Formula; Space group; Case; Functional; Remark; Result; experiment
Sc2Se3; R-3m; -; DFT-LDA; -; ε(0) 19.6; -
FeGa2S4; P-42m; -; GGA-PBEsol; not the ground state; "density of electronic states g(E) within roughly 0.2 eV on either side of the Fermi level 0.284 states/eV per atom; spin polarization P close to the Fermi level -99.96 %; G_Hill 30.24 GPa; E_VRH 76.36 GPa; elastic stiffness coefficient c11 78.31 GPa; elastic stiffness coefficient c12 48.08 GPa"; -
Cu2Al2Te3Se; C2; -; GGA-PBEsol; -; "directionally averaged hole effective mass (harmonic mean) 0.244 m₀; G_Hill 26.44 GPa; E_VRH 69.32 GPa; largest normal-mode wavenumber at the simulation cell's Brillouin-zone center 334.0 cm^-1; polycrystalline Poisson's ratio ν (Hill average) 0.311; polycrystalline longitudinal sound velocity 4.278 km s⁻¹"; -
ZnGaSbTe; R3m, #160; -; r²SCAN; -; conduction-band effective mass 0.06 m₀; -
WIn2SbO8; Cmmm, #65; -; r²SCAN; -; "lattice constant a 6.697 Å; unit-cell edge length b 6.903 Å; c-axis lattice parameter 6.407 Å; volumetric mass density 7.436 g/cm^3; average nearest-neighbor distance 1.983 Å"; -
GaAl2B2N5; Imm2, #44; -; TASK; -; conduction-band effective mass 0.40 m₀; -
SrNiTeO6; P312, #149; +3.6% biaxial strain in the (0001) plane; r²SCAN; -; atomic volume 13.7 A^3/atom; -
ordered Si0.5Ge0.5; P-6m2, #187; -0.5% biaxial strain in the (0001) plane; GGA-PBEsol; -; atomic volume 21.1 A^3/atom; -
W2TaMo3; P4mm; -; DFT-LDA; -; formation energy per atom -0.08 eV per atom; -
Ga2O3; P63/mmc; -; HSE; -; theoretical minimum direct band gap 3.936 eV; Ga2O3 (β, C2/m): smallest direct gap = 4.9 eV (ARPES)
MoN2F4; P-1, #2; +1.6% uniaxial strain along [100]; HISS; -; largest single-site spin moment (m_max) 1.237 μB; -
PbB2GeO6; R-3; on the lattice of CaB2GeO6; HSE; -; theoretical minimum direct band gap 5.902 eV; -
TlAsS2; R3m; -; GGA-PBEsol; -; atomic volume 22.1 A^3/atom; TlAsS2 (P21/c): volume = 25.61 Å³/atom (diffraction)
ScMoCr4; F-43m, #216; -; HSE; -; atomic volume 13.4 A^3/atom; -
NaSrP; F-43m, #216; -; GGA-PBEsol; -; atomic volume 28.3 A^3/atom; -
AlBN2; Pmc21, #26; -3.6% biaxial strain in the (100) plane, other dimensions held; optPBE-vdW; -; "total energy per atom referenced to zero strain 49.88 meV atom⁻¹; average in-plane normal stress (+ tensile, − compressive) -28.61 GPa"; -